Computed values

DFT-PBE predicts that ZnW₆SiSe₆ (space group P6̄, No. 174) (uniaxial strain ε = +0.75% along [0001]) has a volume of 19.6 Å³/atom.

DFT-PBEsol predicts that ZnCdMg₄O₆ (space group P3̄m1, No. 164) has a volume of 10.0 Å³/atom.

DFT-PBE gives Ta₂HfC₃ (space group I4/mmm, No. 139) a volume of 11.6 Å³/atom.

DFT (r2SCAN) gives TlGaAs2 (space group P4/mmm) a volume of 23.3 Å³/atom.

PET-OMat-S (machine-learned potential) gives SnSi₂GeO₈ (space group C2, No. 5) (uniaxial strain ε = +3.6% along [010]) a volume of 16.6 Å³/atom.

LDA+U gives ZnMgO₂ (space group R3̄m, No. 166) a volume of 9.2 Å³/atom.

DFT-PBEsol gives ZnO a volume of 11.8 Å³/atom. Measurements on it find a volume of 11.90 Å³/atom (298 K, diffraction).

MACE-MPA-0 (machine-learned potential) predicts that InGa₃P₄ (space group Cm, No. 8) has a volume of 22.4 Å³/atom.

DFT-PBEsol gives AuNi (space group P6̄m2, No. 187) a volume of 14.0 Å³/atom.

MACE-MPA-0 (machine-learned potential) gives AlMg₁₀As (space group Amm2, No. 38) (uniaxial strain ε = -2.4% along [010]) a volume of 21.6 Å³/atom.

PBE+U predicts that NbVLi₂O₆ (space group R3̄, No. 148) has a volume of 10.2 Å³/atom.

optB88-vdW gives wurtzite AlN (space group P63mc) a volume of 10.7 Å³/atom. In experiments on AlN (P63mc), the volume is 10.43 Å³/atom (diffraction).

DFT-PBEsol gives Ni2In-type SnMg₂ (space group P6₃/mmc, No. 194) a volume of 22.4 Å³/atom. Experimentally, SnMg2 (Fm-3m) has a volume of 25.80 Å³/atom (diffraction).

DFT (r2SCAN) gives GaIn₅N₆ (space group P3m1, No. 156) (uniaxial strain ε = -1% along [112̄0]) a volume of 14.9 Å³/atom.

MACE-MPA-0+D3(BJ) (machine-learned potential) gives GaAlSb2 (space group Pmn21) a volume of 28.8 Å³/atom.

DFT-PBE gives MoWN₂ (space group P6₃/mmc, No. 194) a volume of 10.2 Å³/atom.